Computed values

| Crystal | Symmetry | measured | Method | Remark | Volume [Å³ per atom] |
|---|---|---|---|---|---|
| A15 Nb3Sn | Pm-3n | volume = 18.33 Å³/atom (diffraction) | vdW-DF2 | - | 20.0 |
| iron(II) pyroborate | No. 2 | - | revPBE+D3 | D3 may have made this false | 9.8 |
| cuprostibite (dicopper antimonide) | - | volume = 16.28 Å³/atom (diffraction) | PBE0 | - | 16.4 |
| molybdenum(III) sulfide | No. 11 | volume = 16.48 Å³/atom (diffraction) | r²SCANh | - | 16.6 |
| K2AgVS4 | No. 70 | volume = 26.18 Å³/atom (diffraction) | RPBE | - | 30.1 |
| zincblende copper monobromide | - | volume = 23.09 Å³/atom (diffraction) | r²SCAN-L | - | 22.8 |
| B2 YCu | - | - | PBE | - | 21.1 |
| hcp elemental cadmium | - | volume = 21.59 Å³/atom (diffraction) | HSE06 | - | 22.2 |
| Pb3(B3O7)(NO3) | No. 62 | volume = 13.46 Å³/atom (293 K, diffraction) | r²SCAN+D3 | - | 13.3 |
| hexagonal cadmium monosulfide | - | volume = 25.12 Å³/atom (diffraction) | r²SCAN+D4 | - | 25.1 |
| tetragonal lanthanum carbide | No. 139 | volume = 16.95 Å³/atom (diffraction) | revPBE+D3 | - | 16.6 |
| KBH4 | P42/nmc | volume = 12.01 Å³/atom (diffraction) | PET-OMATPES (a learned potential that was trained on r²SCAN), at its own relaxed structure and not DFT's | - | 11.9 |